Calculated properties

Within PBEsol, at 300 K with vibrations, on the crystal relaxed again in that, cubic Nb3Sn is found to have a volume of 18 Å³/atom. As measured, it has a volume of 18.42 Å³/atom (diffraction).
scheelite-type SrMoO4 was studied in optB88-vdW, where its volume equals 15 Å³/atom. Measurements on it find a volume of 14.64 Å³/atom (298 K, diffraction).